Calculated properties

Compound & Symmetry & Functional & Remark & net spin moment [μB/atom] & measured \\
\hline
NaPb3PmO5 & P-6 & r²SCAN & 4f moments left out & 0.00 & - \\
BaTiAs$_{2}$ & C2/c, monoclinic & r²SCAN & - & 0.00 & - \\
ZnCoFe2V2O10 & Pmn21 & r²SCAN+U & - & 0.00 & - \\
Sr$_{4}$TaP & P$\bar{3}$m1, trigonal & r²SCAN & the magnetic order is undecided & 0.01 & - \\
Sc$_{2}$HfN & P3m1, trigonal & r²SCAN & the magnetic order is undecided & 0.01 & - \\
MnZn2Ga2P4 & Cm & r²SCAN+rVV10 & - & 0.00 & - \\
chromium dioxide & Pbcn, orthorhombic & r²SCAN+U & - & 0.67 & CrO2 (P42/mnm): saturation moment per atom = 0.677 μB \\
Li$_{3}$NiScVMo$_{2}$O$_{8}$ & C222, orthorhombic & r²SCAN+U & - & 0.00 & - \\
MnRhP & P-62m & r²SCAN & - & 0.00 & saturation moment per atom = 1.067 μB (single crystal, 2 K, SQUID magnetometry) \\
Mn$_{3}$BC & Cmcm, orthorhombic & r²SCAN & - & 1.47 & - \\
GaMo3O6 & Ia-3 & r²SCAN+U & - & 0.00 & - \\
Fe$_{3}$CoB$_{3}$ & Pnma, orthorhombic & r²SCAN & the magnetic order is undecided & 1.01 & - \\
BaSn$_{2}$O$_{5}$ & Immm, orthorhombic & r²SCAN & - & 0.00 & - \\
ZnSi2O5 & P21 & r²SCAN & - & 0.00 & - \\
BaCuTeF & P4/nmm, tetragonal & r²SCAN & - & 0.00 & - \\
MnRuIrSi & F$\bar{4}$3m, cubic & r²SCAN & - & 0.00 & - \\
nickel(II) orthosilicate & Pmma, orthorhombic & r²SCAN+U & - & 0.00 & - \\
CdAlSbSe & Cc, monoclinic & r²SCAN+rVV10 & - & 0.00 & - \\
AgHf$_{2}$O$_{3}$(BO$_{3}$) & P2$_{1}$/c, monoclinic & r²SCAN & - & 0.00 & - \\
NiSO4 & Cmcm & r²SCAN+U & - & 0.00 & - \\
CuIn$_{2}$GeO$_{6}$ & Pna2$_{1}$, orthorhombic & r²SCAN & - & 0.00 & - \\
Cu$_{2}$Pd$_{3}$Te$_{4}$ & Cm, monoclinic & r²SCAN+rVV10 & - & 0.00 & - \\
Ag2MgO2 & P-1 & r²SCAN & - & 0.00 & - \\
Li2HgTe2 & I-42d & r²SCAN+rVV10 & - & 0.00 & - \\
NiSi2N3 & Cmc21 & r²SCAN & - & 0.17 & - \\
W$_{3}$RhP$_{2}$ & P2$_{1}$/m, monoclinic & r²SCAN+rVV10 & - & 0.00 & - \\
Lu$_{2}$In$_{3}$P$_{5}$ & R3m, rhombohedral & r²SCAN+rVV10 & - & 0.00 & - \\
AlTa$_{3}$N$_{6}$ & C2/m, monoclinic & r²SCAN & - & 0.00 & - \\
Ni$_{2}$Sc$_{5}$SbO$_{12}$ & I2$_{1}$2$_{1}$2$_{1}$, orthorhombic & r²SCAN+U+rVV10 & - & 0.00 & - \\
corundum-type cobalt sesquioxide & - & r²SCAN+U & - & 0.00 & - \\
MnScF$_{6}$ & C2/c, monoclinic & r²SCAN+U & - & 0.50 & - \\
Cu$_{3}$GaO$_{6}$ & Pnma, orthorhombic & r²SCAN & - & 0.00 & - \\